Simulation summary

## PbBiO₂Cl in Cmcm
PET-MAD-S 1.6 (machine-learned potential) results
wavenumber of the lowest-lying optical phonon at the Brillouin zone centre (negative if imaginary): 64.96 cm-1

## CuIn₂Al₃O₈ in Cm, -0.8% biaxial strain in the (001) plane
PBE results
magnetic moment: 0.01 Bohr magnetons per atom

## BeSbSe₃ in R3̄
PET-OMAD-S+D3(BJ) (machine-learned potential) results
incompressibility: 44 GPa

## Ru₄Pt₂NiAl₇ in P4mm, at 4 GPa
PET-MAD-S 1.6 (machine-learned potential) results
volume per atom: 13.1 Å³/atom

## SrMgFeH₆ in F4̄3m, on the lattice of BaMgFeH6
SevenNet-0 (machine-learned potential) results
wavenumber of the lowest-lying optical phonon at the Brillouin zone centre (negative if imaginary): -510.0 cm-1

## Pb₂ZrTiO₆ (PZT 50/50) in Pmm2
PBE results
remark: doubtful
hole conductivity effective mass (directional harmonic mean): 0.579 m0

## LaTiO₂S in P4/mmm
LDA results
density of states N(E) averaged over approximately E_F ± 0.2 eV: 0.400 states/eV per atom

## Nb in Im-3m
PBEsol results
volume per atom: 17.5 Å³/atom
experiment: volume = 18.56 Å³/atom (diffraction)

## Ga₂AlP₃ in Imm2
PBEsol results
volume per atom: 20.2 Å³/atom

## InSc3O6 in Cm
MACE-MPA-0 (machine-learned potential) results
remark: without LO-TO splitting
highest optical phonon frequency at Γ: 630 cm-1

## PbSnSSe in R3m
WC results
hole conductivity effective mass (directional harmonic mean): 0.501 m0

## Sc₂InN₃ in P3̄m1
PBEsol results
remark: doubtful: it includes the strain energy of another functional's geometry
formation enthalpy: -1.32 eV per atom

## InGa₂Al₃P₆ in Cm
PBEsol results
volume per atom: 21.1 Å³/atom

## wurtzite aluminum phosphide in P6₃mc
PBE results
stiffness matrix element C33: 169.0 GPa
stiffness matrix element C44: 37.64 GPa
Poisson's ratio (Voigt–Reuss–Hill average): 0.267
empirically predicted hardness H_V: 6.894 GPa
polycrystalline longitudinal sound velocity: 7.891 km s⁻¹
transverse wave speed c_T in a polycrystalline solid: 4.449 km s⁻¹
experiment: AlP (zincblende, F-43m): Knoop hardness = 500 kgf/mm²

## VNbO₄ in I4̄m2
PBE results
magnetic moment: 0.31 Bohr magnetons per atom

## CoCu₃ in Cmmm
PBEsol results
density of states N(E) averaged over approximately E_F ± 0.2 eV: 0.713 states/eV per atom
Fermi velocity averaged over the Fermi surface: 3.901 10⁵ m/s
spin polarization near the Fermi level: -51.29 %
maximum atom-resolved spin moment: 1.508 μ_B

## BaSi2 in P6/mmm
revPBE results
density of states N(E) averaged over approximately E_F ± 0.2 eV: 0.592 states/eV per atom

## Mg₃Y₂As₄ in P4̄3m, +1.5% biaxial strain in the (001) plane, other dimensions held
PBE results
static relative permittivity: 12.4

## RuGe in Pm3̄m
PBE results
Hill shear modulus: 71.63 GPa
VRH-averaged elastic modulus E: 193.1 GPa
stiffness matrix element C11: 393.3 GPa
stiffness matrix element C12: 121.1 GPa
stiffness matrix element C44: 45.21 GPa
Poisson's ratio (Voigt–Reuss–Hill average): 0.348

## ordered Ge₀.₃₇₅Si₀.₆₂₅ in P3m1, -1% biaxial strain in the (0001) plane
Tersoff (force field) results
volume per atom: 20.6 Å³/atom

## Sr2TiRuO6 in P4/mmm, +0.75% biaxial strain in the (001) plane
PBE results
lattice parameter a: 5.652 Å
cell length c: 3.871 Å
density ρ: 5.642 g cm⁻³
average nearest-neighbour interatomic distance: 2.122 Å
min. O–1NN distance: 1.935 Å
longest O–X distance (X = first-shell neighbor): 2.018 Å

## Ge₂SiN₄ in Cc, -1.5% biaxial strain in the (001) plane
PBE+D3 results
remark: doubtful
hole conductivity effective mass (directional harmonic mean): 1.378 m0

## Ti₄CN₃ in C2/m
r2SCAN results
density of states N(E) averaged over approximately E_F ± 0.2 eV: 0.366 states/eV per atom

## In₂Ga₂SeTe₃ in Fmm2, +3% biaxial strain in the (100) plane
HSE06 results
calculated band-gap energy: 1.12 eV

## ordered Mg₀.₅Zn₀.₅O in P3m1, +1.6% uniaxial strain along [0001]
LDA results
calculated smallest valence-to-conduction band gap at the same k-point: 1.913 eV
experiment: Mg0.5Zn0.5O (alloy, P63mc): band gap = 4.5 eV (film)

## LaY₃O₆ in R3, -1.5% biaxial strain in the (0001) plane, other dimensions held
CHGNet 0.3.0 (machine-learned potential) results
strain energy: 7.132 meV atom⁻¹
mean in-plane normal stress in the tension-positive convention: -4.996 GPa

## PbSnMoO₆ in P312
GW (G0W0@PBE) results
calculated band-gap energy: 1.98 eV

## Ni₃Cu₄ in I4/mmm, at 8 GPa
PBEsol results
volume per atom: 10.5 Å³/atom

## NaMn₂InTe₄ in I4̄2m
PBEsol results
magnetic moment: 0.00 Bohr magnetons per atom

## Rb₄SeS₄ in P4̄3m
PBEsol results
calculated smallest valence-to-conduction band gap at the same k-point: 1.446 eV

## SnWO₅ in Cm
PBEsol results
effective mass of electrons: 1.65 m0

## TaPO₅ in C2/c, on the lattice of VPO5
PBEsol results
hole conductivity effective mass (directional harmonic mean): 1.006 m0